First-principles data

Formula	Space group	System	observed	Functional	Remark	Result
TiWS2Te2	No. 187	ε = +2% along [11-20], all other strain components zero	-	DFT (LDA)	-	largest local magnetic moment (spin contribution) 0.178 μB
NaGdSe2	No. 166	(0001) plane strained biaxially by -1.6%	-	DFT-PBEsol	-	largest local magnetic moment (spin contribution) 6.937 μB; strain energy per atom 3.857 meV/atom; half-trace of the in-plane stress tensor (compression negative) -1.549 GPa
GdNbO4	P2/c	-	-	PBEsol+SOC	-	largest local magnetic moment (spin contribution) 6.741 μB; max. abs. orbital moment on a single atom 0.015 μB
KCoO2	No. 129	(001) plane strained biaxially by +2%, remaining dimensions unchanged	-	LDA+U	not the ground state	largest local magnetic moment (spin contribution) 2.988 μB
LiSrCuF6	No. 149	uniaxial strain ε = +0.75% along [1-100]	-	DFT-HSE06	-	largest local magnetic moment (spin contribution) 1.313 μB; strain energy per atom 0.140 meV/atom; applied uniaxial stress (σ > 0 for tension) 0.444 GPa
NiSnO3 (nickel stannate)	No. 148	-	-	DFT-HSE06	-	largest local magnetic moment (spin contribution) 1.756 μB
CuC2N2S2	No. 2	-	ordered moment 0.3 μB (for Cu, at 1.4 K, by neutron diffraction, on a powder)	HISS	not the ground state	largest local magnetic moment (spin contribution) 0.671 μB
CdI2-type VI2	P-3m1	-	-	rVV10	-	largest local magnetic moment (spin contribution) 2.776 μB
La2Cr2O3Se2	No. 139	-	-	DFT-HSE06	not the ground state	largest local magnetic moment (spin contribution) 3.303 μB
Ba2LaRuO6	No. 148	ε = +2% along [0001], all other strain components zero	unstrained Ba2LaRuO6 (P-1): ordered moment 1.96 μB (powder, for Ru, neutron diffraction)	DFT-PBEsol	not the ground state	largest local magnetic moment (spin contribution) 1.676 μB; strain energy per atom 3.128 meV/atom; applied uniaxial stress (σ > 0 for tension) 3.169 GPa
VZnSe2	No. 115	-	-	HSE06+D3(BJ)	-	largest local magnetic moment (spin contribution) 2.607 μB
ScNiAs	No. 216	using the ScPdAs cell parameters	-	DFT (LDA)	-	largest local magnetic moment (spin contribution) 0.000 μB
SrFeOsO6	No. 149	-	-	LDA+U	doubtful	largest local magnetic moment (spin contribution) 4.227 μB; enthalpy of mixing ΔH_mix from the P-31m end members SrOs2O6 and SrFe2O6 -152.7 meV/atom
EuMnSbF	Pmmn	at 4.5 GPa	-	DFT-PBEsol	-	largest local magnetic moment (spin contribution) 6.622 μB
NbFe2Ga	No. 225	using the VFe2Ga cell parameters	-	DFT-PBEsol	-	largest local magnetic moment (spin contribution) 0.000 μB
MnBeZn2O4	I-42m	-1.6% uniaxial strain along [110]	-	DFT-HSE06	-	largest local magnetic moment (spin contribution) 4.245 μB; strain energy per atom 1.299 meV/atom; applied uniaxial stress (σ > 0 for tension) -2.434 GPa
MnHgCl2	No. 12	(010) plane strained biaxially by +2.4%	-	SOGGA11-X	-	largest local magnetic moment (spin contribution) 4.578 μB
RbCrS2	No. 160	(10-10) plane strained biaxially by +2%, remaining dimensions unchanged	-	DFT-HSE06	-	largest local magnetic moment (spin contribution) 3.078 μB; strain energy per atom 7.344 meV/atom; half-trace of the in-plane stress tensor (compression negative) 2.594 GPa
La2MnO4	I4/mmm	-	-	HSE12	doubtful: the run may have ended in a false, metastable or unconverged electronic or spin state	largest local magnetic moment (spin contribution) 2.740 μB
MoVSe4	No. 187	-	-	B3LYP	-	largest local magnetic moment (spin contribution) 1.188 μB
SrVF6	No. 166	-	-	PBEsol+SOC	-	largest local magnetic moment (spin contribution) 0.941 μB; max. abs. orbital moment on a single atom 0.168 μB
VMoF6	R-3	+2.25% uniaxial strain along [11-20]	-	DFT-r2SCAN	-	largest local magnetic moment (spin contribution) 1.923 μB; strain energy per atom 0.678 meV/atom; applied uniaxial stress (σ > 0 for tension) 0.743 GPa
LaFeF6	No. 225	(110) plane strained biaxially by +1.6%	-	PBEsol+U	-	largest local magnetic moment (spin contribution) 4.520 μB
Rb2MoF4Br2	No. 139	-	-	DFT (LDA)	-	largest local magnetic moment (spin contribution) 1.516 μB